Q: What does HSE06, as a correction to r²SCAN+rVV10 give for AlSe(0001) surface (P63/mmc)?
A: The E_vac − E_VBM (HSE06) is 5.60 eV and the HSE06 electron affinity of the most stable surface is 3.98 eV.

Q: What does HSE06 give for ScAl4N5 (P63mc)?
A: The calculated E_gap is 4.6 eV.
Measurements on Sc0.20Al0.80N (wurtzite, P63mc) find a band gap of 5.4 eV (film, optical absorption).